Computed values

We ran optB86b-vdW on zirconium monobromide (ZrBr) [R-3m] and found that its atomic volume is 24.9 Å³/atom. In experiments on ZrBr (R-3m), the volume is 24.86 Å³/atom (diffraction). We ran r2SCAN+U on MgMnO4 [Cmcm] and found that its theoretical electronic band gap is 0.00 eV.